| Compound | Symmetry | Case | Theory | Remark | Result | expt. |
|---|---|---|---|---|---|---|
| wurtzite InP | - | (11-20) in-plane biaxial strain of -2% | Vashishta (force field) | - | volume 25 Å³ per atom | unstrained InP (F-43m): volume 25.27 Å³/atom (diffraction) |
| SnInAg2 | #156 | - | r²SCAN | doubtful | density of states within about 0.2 eV of the Fermi level 0.306 states/eV per atom | - |
| InSr2SbN4 | #12 | - | PET-MAD-S 1.6+D3(BJ) (machine-learned potential) | - | bulk modulus 138 GPa | - |
| Si3C | #156 | (0001) in-plane biaxial strain of +1.6% | r²SCAN | - | volume 15 Å³ per atom | - |
| CsAlSeTe | Fmmm | +3% uniaxial strain along [010], other dimensions held | PET-MAD-S 1.6 (machine-learned potential) | - | energy relative to the unstrained cell 2.449 meV/atom; uniaxial stress, positive in tension 0.729 GPa | - |
| Sn3MgO4 | #99 | - | HSE06@PBE | - | calculated smallest direct gap 2.432 eV | - |
| V6PdSi | Pm-3 | - | PW91 | doubtful: it includes the strain energy of another functional's geometry | formation energy -0.3 eV per atom | - |
| BiSbTe3 | - | sheet | PBE | - | ionization energy 5.2 eV | - |